hexagonal NbSi2: theory against experiment

Poisson's ratio. Calculations give 0.21 with PET-OMat-S (machine-learned potential), 0.153 with PET-MAD-S 1.6 (machine-learned potential), 0.253 with MACE-MPA-0 (machine-learned potential), 0.182 with PBE, 0.185 with PBEsol and 0.176 with r²SCAN. Experiment gives 0.183 (single crystal, resonant ultrasound spectroscopy) and 0.18 (single crystal, isotropic average of resonant ultrasound elastic constants).

Debye temperature. Calculations give 661.7 K with MACE-MPA-0 (machine-learned potential), 629.3 K with PET-OMat-S (machine-learned potential), 672.2 K with PBE, 695.3 K with r²SCAN, 680.3 K with PET-MAD-S 1.6 (machine-learned potential) and 686.7 K with PBEsol. Measurements give 608 K (calorimetric, low-temperature specific heat), 688 K (single crystal, from elastic constants by resonant ultrasound spectroscopy) and 579 K (calorimetric, low-temperature specific heat).

C44. Calculations give 133.1 GPa with PBE, 138.2 GPa with PBEsol, 144 GPa with r²SCAN, 146 GPa with PET-MAD-S 1.6 (machine-learned potential) and 128.8 GPa with MACE-MPA-0 (machine-learned potential). In the lab it is 145.3 GPa (single crystal, resonant ultrasound spectroscopy).

Shear modulus. Calculations give 149 GPa with PBEsol, 152 GPa with r²SCAN, 154 GPa with r2SCAN+rVV10, 153 GPa with LDA, 135 GPa with MACE-MPA-0 (machine-learned potential), 141.3 GPa with PBE, 146.5 GPa with PET-MAD-S 1.6 (machine-learned potential) and 122.9 GPa with PET-OMat-S (machine-learned potential). Measurements give 153.2 GPa (single crystal, resonant ultrasound spectroscopy).

Band gap. Calculations give 0.00 eV with r²SCAN, 0.00 eV with LDA, 0.00 eV with rMS-RPBEl, 0.00 eV with HISS, 0.00 eV with HSE06, 0.00 eV with r2SCAN+rVV10, 0.00 eV with revTPSS, 0.00 eV with BLYP, 0.00 eV with RPBE, 0.00 eV with PBEsol+DMFT, 0.00 eV with PBE, 0.00 eV with WC, 0.00 eV with revPBE and 0.00 eV with PBEsol. In the lab it is 0 eV (a metal, no gap).

Plasma energy. Calculations give 3.45 eV with r2SCAN+rVV10, from the optical spectrum, 3.47 eV with r²SCAN, 3.44 eV with r2SCAN, from the optical spectrum and 3.44 eV with r2SCAN, from the Fermi surface. Measurements give 2.3 eV (Drude fit to optical constants).